Calculated properties

Calculations on GdScO3 [P63/mmc] with r2SCAN and HSE06 yield a static dielectric constant of 21. In experiments on GdScO3 (Pnma), the static permittivity is 23.8 (capacitance at room temperature).